VW₃Se₅Te₃ (P3m1) | rVV10 | volume 23.2 Å³ per atom
Cu2HgSiS4 (I-42m), at 8 GPa | OFR2 | calculated smallest direct gap 0.718 eV
Hf₃Ti₃Ir₂ (R32) | PBEsol+SOC (remark: doubtful: it includes the strain energy of another functional's geometry) | formation energy -0.51 eV per atom
TaTiW2 (P4/mmm) | LDA | density of states within about 0.4 eV of the Fermi level 1.164 states/eV per atom
In3GaTe4, sheet | LDA | electron affinity 4.41 eV
Ag₅Au₂ (C2/m), biaxially strained by +1% in the (100) plane | EAM (force field) | volume 17.1 Å³ per atom
TaZrTi₂O₈ (P422) | TM | density of states within about 0.4 eV of the Fermi level 0.326 states/eV per atom | spin polarisation near the Fermi level 70.99 % | largest spin moment on one atom 0.422 μB
MnPd2Al4 (R-3m) | BEEF-vdW | magnetic moment 0.26 μB per atom
hexagonal Gd₂O₂S, +2.25% biaxial strain parallel to (112̄0), zero out-of-plane strain | GGA-PBEsol | largest spin moment on one atom 6.781 μB | energy relative to the unstrained cell 13.25 meV/atom | mean in-plane stress, positive in tension 5.665 GPa; vs observed: unstrained Gd2O2S (P-3m1): ordered moment 6.78 μB (powder, for Gd, 1.8 K, magnetisation plateau above 12 T)
AuAlGeSe₄ (I4̄) | MACE-MPA-0 (machine-learned potential) | elastic constant C44 19.92 GPa | Poisson's ratio (Hill average) 0.305 | longitudinal speed of sound in a polycrystal 3.108 km/s | transverse speed of sound in a polycrystal 1.646 km/s | elastic Debye temperature 185.7 K
NaPb₂F₅ (I4/mmm) | r²SCAN+rVV10 | volume 16.3 Å³ per atom
MgB₂GeO₆ (R3̄) | r²SCAN | electron effective mass 1.05 electron masses